With r2SCAN with spin–orbit coupling, we obtain for C2H5ClN4 [P21/c] a r²SCAN bandgap including SOC of 4.67 eV.
Calculations on calcite-type LuBO3 with r2SCAN with spin–orbit coupling yield a r²SCAN bandgap including SOC of 5.68 eV.
Calculations on La(SO4)(OH) [P2_1/c] with r2SCAN with spin–orbit coupling yield a r²SCAN bandgap including SOC of 5.32 eV. In the lab, La(SO4)(OH) (P21/c) shows an optical gap of 5.18 eV (powder, direct-gap Tauc exponent, UV-vis absorption).
With r2SCAN with spin–orbit coupling, we obtain for ScPO4·2H2O [P2_1/c] a r²SCAN bandgap including SOC of 5.60 eV.
Calculations on zinc indium aluminum selenide (ZnInAlSe4) [I-4] with r2SCAN with spin–orbit coupling yield a r²SCAN bandgap including SOC of 1.79 eV.
Calculations on PtHI [Ama2] with r2SCAN with spin–orbit coupling yield a r²SCAN bandgap including SOC of 1.16 eV.
With r2SCAN with spin–orbit coupling, we obtain for Ba3GeO [I4/mcm] a r²SCAN bandgap including SOC of 0.16 eV. In experiments on Ba3GeO (orthorhombic inverse perovskite, Pnma), the band gap is 0.58 eV (ceramic, 300 K, diffuse reflectance).
Calculations on C6H14O5 [P2_1] with r2SCAN with spin–orbit coupling yield a r²SCAN bandgap including SOC of 6.02 eV.
Calculations on FeAsTe [P2_1] with r2SCAN with spin–orbit coupling yield a r²SCAN bandgap including SOC of 0.65 eV.
With r2SCAN with spin–orbit coupling, we obtain for C4H8Cl3NO [Cc] a r²SCAN bandgap including SOC of 4.07 eV.
Calculations on Hg2P2O7·2H2O [P-1] with r2SCAN with spin–orbit coupling yield a r²SCAN bandgap including SOC of 2.55 eV.
With r2SCAN with spin–orbit coupling, we obtain for NaCa2AtO6 [P21/c] a r²SCAN bandgap including SOC of 2.06 eV.
With r2SCAN with spin–orbit coupling, we obtain for C3H3NOS2 [P2_1/c] a r²SCAN bandgap including SOC of 2.69 eV.
With r2SCAN with spin–orbit coupling, we obtain for cesium actinium bismuth selenide (Cs3AcBi2Se6) [C2/m] a r²SCAN bandgap including SOC of 1.78 eV.
Calculations on CsCaI2Br [P4/mmm] with r2SCAN with spin–orbit coupling yield a r²SCAN bandgap including SOC of 4.09 eV.
Calculations on strontium aluminum arsenide (Sr3Al2As4) [C2/c] with r2SCAN with spin–orbit coupling yield a r²SCAN bandgap including SOC of 1.49 eV.
Calculations on CsPdCl3 [Ibam] with r2SCAN with spin–orbit coupling yield a r²SCAN bandgap including SOC of 1.66 eV.
With r2SCAN with spin–orbit coupling, we obtain for sodium aluminum antimonide (Na2Al2Sb3) [P2_1/c] a r²SCAN bandgap including SOC of 0.86 eV.
With r2SCAN with spin–orbit coupling, we obtain for Ba2Mg2P3 [C2/m] a r²SCAN bandgap including SOC of 0.59 eV.
Calculations on Mg3Si4O10(OH)2 [P-1] with r2SCAN with spin–orbit coupling yield a r²SCAN bandgap including SOC of 6.16 eV.
With r2SCAN with spin–orbit coupling, we obtain for GeIBr [P3m1] a r²SCAN bandgap including SOC of 2.25 eV.
With r2SCAN with spin–orbit coupling, we obtain for barium yttrium copper telluride (BaYCuTe3) [P2_1/m] a r²SCAN bandgap including SOC of 0.50 eV.
Calculations on Cs6O2BrCl [R3] with r2SCAN with spin–orbit coupling yield a r²SCAN bandgap including SOC of 1.12 eV.
Calculations on La2H4S [R-3m] with r2SCAN with spin–orbit coupling yield a r²SCAN bandgap including SOC of 2.43 eV.
Calculations on α-HC(NH2)2SnI3 [Amm2] with r2SCAN with spin–orbit coupling yield a r²SCAN bandgap including SOC of 0.55 eV.
Calculations on CsWO2F3 [Imma] with r2SCAN with spin–orbit coupling yield a r²SCAN bandgap including SOC of 4.43 eV.
With r2SCAN with spin–orbit coupling, we obtain for C7H8N2O3S [P-1] a r²SCAN bandgap including SOC of 2.54 eV.
Calculations on potassium indium antimonide (KInSb) [C2/m] with r2SCAN with spin–orbit coupling yield a r²SCAN bandgap including SOC of 0.38 eV.
With r2SCAN with spin–orbit coupling, we obtain for K2PdBr2Cl2 [Cmmm] a r²SCAN bandgap including SOC of 1.34 eV.
Calculations on Mg2(OH)3Cl [Pnma] with r2SCAN with spin–orbit coupling yield a r²SCAN bandgap including SOC of 5.80 eV.
Calculations on silver copper sulfide (Ag3CuS2) [I4_1/a] with r2SCAN with spin–orbit coupling yield a r²SCAN bandgap including SOC of 1.33 eV. As measured, Ag3CuS2 (jalpaite, I41/amd) has a band gap of 1.05 eV (298 K, direct).
Calculations on RbS2AtO8 [C2/m] with r2SCAN with spin–orbit coupling yield a r²SCAN bandgap including SOC of 3.02 eV.